First-principles data

Crystal & Space group & System & experiment & Method & Remark & Result \\
\hline
hexagonal Hf6Sn2As & P-62m & - & - & optB88-vdW & - & near-Fermi-level density of states (DOS, window half-width ≈ 0.2 eV) 0.399 states/eV per atom \\
tetragonal ScPtAu2 & P4/mmm & cell parameters taken from ScPtPd2 & - & HSE06 & - & near-Fermi-level density of states (DOS, window half-width ≈ 0.2 eV) 0.546 states/eV per atom; ⟨vF⟩ 4.226 10⁵ m/s \\
orthorhombic ordered In0.25Ga0.75N & Pmm2 & - & - & GFN1-xTB (tight binding) & - & GH 46.38 GPa; E_Hill 119.3 GPa; Poisson's ratio (Voigt–Reuss–Hill average) 0.286; empirical-model Hv 7.004 GPa; longitudinal wave speed cL in a polycrystal 5.207 km s⁻¹; aggregate shear-wave velocity VS 2.850 km s⁻¹ \\
cubic scandium monophosphide & Fm-3m & cell parameters taken from GaP & - & WC+SOC & - & near-Fermi-level density of states (DOS, window half-width ≈ 0.2 eV) 0.134 states/eV per atom \\
tetragonal tungsten hemiboride & I4/mcm & under an applied pressure of 3 GPa & W2B (I4/mcm) at ambient pressure: density 17.09 g/cm³; W2B (tI12, I4/mcm) at ambient pressure: a = 5.56 Å & r2SCAN & - & cell length a 5.544 Å; c-axis length 4.748 Å; mass per unit volume 17.23 g/cm3; average nearest-neighbor distance 2.375 Å; shortest W nearest-neighbour distance 2.376 Å; maximum first-shell bond length around tungsten 3.030 Å \\
Rb2MnF4 & I4/mmm & - & - & rSCAN & - & total magnetic moment per atom 0.7 μB/atom \\
α-trilithium nitride & - & +1.2% biaxial strain parallel to (0001) & unstrained Li3N (P6/mmm): volume 11.36 Å³/atom (diffraction) & PBEsol & - & mean atomic volume 11 Å^3/atom \\
L12 Ni3Sn & Pm-3m & -2.4% uniaxial strain along [001] & - & r2SCAN & - & ⟨vF⟩ 1.598 10⁵ m/s; strain-induced change in total energy 3.761 meV per atom; uniaxial stress σ (positive in tension) -3.965 GPa \\
tetragonal TiMo2Al2 & P4/mbm & -2.4% biaxial strain parallel to (110) & - & r2SCAN & - & strain perpendicular to the (110) plane 1.495 % \\
C6H4F8N2O6 & P-1 & +0.8% biaxial strain in the (100) plane & - & HISS & doubtful & direction-averaged hole mass mh (harmonic mean) 6.858 m0 \\
Zr3B2 & P4/mbm & - & - & r2SCAN & - & near-Fermi-level density of states (DOS, window half-width ≈ 0.2 eV) 1.012 states/eV per atom; GH 76.96 GPa; E_Hill 196.9 GPa; single-crystal elastic constant C11 256.5 GPa; single-crystal elastic constant C12 93.91 GPa; single-crystal elastic constant C13 105.5 GPa \\
Nb2MoS6 & - & 2D form & - & r2SCAN & - & average nearest-neighbor distance 2.433 Å; thickness excluding van der Waals radii 3.083 Å; cell length a 5.721 Å; Nb-site bond length averaged over the 6 nearest neighbours 2.467 Å \\
tetragonal BeMnS2 & I-42d & - & - & LAK & doubtful & CBM effective mass 2.52 m0 \\
rhombohedral molybdenum(IV) oxide & R3m & - & - & r²SCAN+D3(BJ) & - & GH 62.36 GPa; E_Hill 157.5 GPa; single-crystal elastic constant C11 512.2 GPa; single-crystal elastic constant C12 187.7 GPa; single-crystal elastic constant C13 12.45 GPa \\
hexagonal Hf3Rh2PdAl3 & P-62m & - & - & SevenNet-0 (machine-learned potential) & doubtful: it relaxed to a cell whose proportions differ from the given one's by over 8% & mean atomic volume 17 Å^3/atom \\
tetragonal Lu2MnIr4As3 & P-4m2 & - & - & SevenNet-l3i5 (machine-learned potential) & not the ground state; doubtful: it relaxed to a cell whose proportions differ from the given one's by over 8% & incompressibility 150 GPa \\
CuAlS2 & P63/mmc & - & CuAlS2 (I-42d): electron mass 0.12 m_e (single crystal, exciton reflectivity analysis) & PBEsol & - & CBM effective mass 0.36 m0 \\
orthorhombic TaAu2 & Immm & - & - & r2SCAN & - & ΔHf -0.1 eV atom⁻¹ \\
ZnNi3S4 & P-43m & - & - & HSE06 & - & computed bandgap 0.0 eV \\
orthorhombic HfNbW2Si2 & Amm2 & - & - & r2SCAN & - & ΔHf -0.1 eV atom⁻¹ \\
hexagonal WMo3S4Te4 & P-6m2 & - & - & r²SCAN+D3(BJ) & - & mean atomic volume 21 Å^3/atom \\
trigonal Ru3Ag2Ni7 & P3m1 & - & - & PBEsol & - & mass per unit volume 10.42 g/cm3; average nearest-neighbor distance 2.495 Å; cell length a 2.630 Å; c-axis length 24.74 Å; Ni-site bond length averaged over the 12 nearest neighbours 2.581 Å \\
orthorhombic Fr3KBr4 & Cmmm & +1.5% uniaxial strain parallel to [010] & - & r2SCAN & - & mean atomic volume 49 Å^3/atom \\
triclinic HfTi3CN2 & P1 & - & - & HSE06 & - & near-Fermi-level density of states (DOS, window half-width ≈ 0.4 eV) 0.253 states/eV per atom \\
hexagonal Hf3IrHg2Al3 & P-62m & under an applied pressure of 12 GPa & - & LAK & - & R(589 nm) 48.07 %; refractive index n (λ = 589 nm) 3.827; extinction coefficient at 589 nm 2.485; refractive index n (λ = 193 nm) 1.766; extinction coefficient at 193 nm 2.231 \\
tetragonal MnPdNiGa & I-4m2 & - & - & PBEsol & - & near-Fermi-level density of states (DOS, window half-width ≈ 0.2 eV) 0.338 states/eV per atom; ⟨vF⟩ 5.124 10⁵ m/s; spin polarisation of the electronic states near the Fermi level 9.35 %; largest local magnetic moment (spin contribution) 3.456 Bohr magnetons; MCA energy (positive for easy-axis anisotropy) -0.103 meV per atom; K_MCA (> 0 for an easy axis) -1.278 MJ/m³ \\
monoclinic C10H2Cl2O2S2 & P21/c & under an applied pressure of 2 GPa & C10H2Cl2O2S2 (P21/c): a = 3.851, b = 19.822, c = 13.742 Å (single crystal, 100 K, single-crystal X-ray diffraction, on the paper's own axes) & r²SCAN+D3(BJ) & - & cell length a 3.592 Å; unit-cell edge length b 19.24 Å; c-axis length 13.06 Å; mass per unit volume 2.136 g/cm3; average nearest-neighbor distance 1.349 Å; shortest H nearest-neighbour distance 1.075 Å \\
cubic perovskite potassium cadmium trifluoride & - & cell parameters taken from RbCdF3 & - & MS-B86bl & - & optical transition energy (median) 12.76 eV \\
monoclinic HfZr2S3Te3 & Cm & - & - & OFR2 & - & near-Fermi-level density of states (DOS, window half-width ≈ 0.2 eV) 0.166 states/eV per atom \\
trigonal CsLaPbF6 & P321 & P3-ordered, unlike-pair fraction 40% & - & HSE06+BSE & doubtful & lowest direct exciton binding energy 0.961 eV; excitation energy of the lowest-lying bright excitonic state 5.563 eV; index of refraction at 589 nm (excitons included) 1.747 \\
rhombohedral CuInSn2O6 & R3 & +2% uniaxial strain parallel to [11-20] & - & PBEsol & - & strain-induced change in total energy 2.759 meV per atom; uniaxial stress σ (positive in tension) 3.695 GPa \\
tetragonal Ti2RuGe2 & P4/mbm & - & - & r2SCAN & - & mean atomic volume 15 Å^3/atom \\